compound  space group  case  observed  method  remark  calculated band gap Eg [eV]
chalcopyrite magnesium silicon nitride (110)  -  thickness t = 4.9 Å  bulk MgSiN2 (wurtzite-type superstructure, orthorhombic, Pna21): band gap 5.6 eV (powder, X-ray absorption and emission spectroscopy)  AM05  doubtful  1.57
HfSSe  No. 11  free-standing 2D crystal, 3 monolayers  -  r2SCAN+D3(BJ)  -  1.11
CuPt-ordered GaP0.5As0.5 (11-20)  -  thickness t = 5.9 Å  bulk GaP0.5As0.5 (alloy, F-43m): band gap 2.05 eV  HSE06@PBE  -  0.86
Ga6TeSe3S2  No. 8  -  -  HSE06@PBE  -  1.60
ordered Si0.5Sn0.5  No. 187  -  -  LDA  -  0.29
BiSb5Se9  -  sheet  -  HSE06  -  1.02
Cs2In2Br3F3  R3m  -  -  LDA  -  2.30
diarsenic triselenide  No. 12  free-standing 2D crystal, 1-layer slab  bulk As2Se3 (amorphous): optical gap 1.76 eV (Tauc plot)  PBE0@PBE  -  1.89